Task: estimate the GLLB-SC result for wurtzite zinc telluride [P63mc, No. 186].
Answer: calculated band gap 2.13 eV
In experiments on ZnTe (P63mc), the band gap is 2.3 eV (nanostructure, micro-photoluminescence of single nanowires at room temperature).

Q: What does PET-MAD-S 1.6 (machine-learned potential) give for trigonal Al3PAsSb [P3m1, No. 156] (at 8 GPa)?
A: The lowest zone-center optical phonon frequency (negative if imaginary) is 49.42 1/cm.

Task: estimate the PET-MAD-S 1.6 (machine-learned potential) result for tetragonal Nb4N5 [I4/m, No. 87] (-4.5% biaxial strain in the (100) plane).
Answer: E_strained − E_unstrained 87.17 meV/atom and mean in-plane stress (negative in compression) -30.13 GPa

Q: What does RPBE give for rhombohedral InAlO3 [R3m, No. 160] (remark: doubtful)?
A: The DOS near EF (about ±0.2 eV) is 0.128 states/eV per atom.

Q: What does r²SCAN+D4 give for cubic antimony [Im-3m, No. 229]?
A: The DOS near EF (about ±0.4 eV) is 0.586 states/eV per atom and the energy difference ΔE with respect to the Pm-3m phase is 255.8 meV/atom.

Task: estimate the PBEsol result for orthorhombic Sn2ZnS2Se [Imm2, No. 44].
Answer: ΔHf -0.34 eV per atom

Task: estimate the PBE result for orthorhombic FeNiB2 [Pmn21, No. 31] (+4.5% shear strain between [001] and [010]) (remark: doubtful).
Answer: DOS near EF (about ±0.2 eV) 0.392 states/eV per atom

Task: estimate the HSE06@PBE result for trigonal indium(III) arsenate [P3121, No. 152].
Answer: calculated band gap 4.24 eV

Task: estimate the rSCAN result for cubic RhCo3 [Pm-3m, No. 221] (remark: doubtful: it includes the strain energy of another functional's geometry).
Answer: energy difference ΔE with respect to the Cmmm phase -28.48 meV/atom

Task: estimate the GFN1-xTB (tight binding) result for trigonal niobium disulphide [P-3m1, No. 164] (+2% biaxial strain in the (0001) plane) (remark: without LO-TO splitting).
Answer: highest phonon wavenumber at q = 0 (without LO–TO splitting) 340 1/cm
When unstrained NbS2 (3-layer polytype, R3m) is measured, the highest zone-centre phonon is 450 cm⁻¹ (Raman spectroscopy).

Task: estimate the LDA result for BaCa2Sn3O9 [P4/mmm].
Answer: ΔHf -2.54 eV per atom

Q: What does RPBE give for a 2D sheet of CrGaS2Br2?
A: The ionization energy is 6.19 eV.

Q: What does GLLB-SC give for trigonal ordered ZnSe0.5Te0.5 [P3m1, No. 156]?
A: The direction-averaged hole mass mh (harmonic mean) is 0.242 m0.

Q: What does LDA+U give for tetragonal CeCdCuO4 [I4mm, No. 107]?
A: The DOS near EF (about ±0.2 eV) is 0.153 states/eV per atom.

Task: estimate the SevenNet-l3i5 (machine-learned potential) result for AgTaO3 [R-3c].
Answer: mean atomic volume 12.5 Å^3/atom
In experiments on AgTaO3 (R3c), the volume is 12.10 Å³/atom (diffraction).

Q: What does PBE+D3 give for tetragonal MgZn5O6 [P-4m2, No. 115]?
A: The calculated minimum vertical band gap is 0.939 eV.